At the PET-OMat-S (machine-learned potential) level, rhombohedral Sb shows a V/N of 32 A^3/atom. Experiment gives Sb (R-3m) a volume of 30.14 Å³/atom (diffraction).

At the rev-vdW-DF2 level, ordered W0.25Mo0.75Se2 [Pmm2] (+2.25% [100] uniaxial strain, lateral dimensions fixed) shows an E(ε) − E(0) of 5.229 meV/atom and a σ (uniaxial, tension positive) of 3.684 GPa.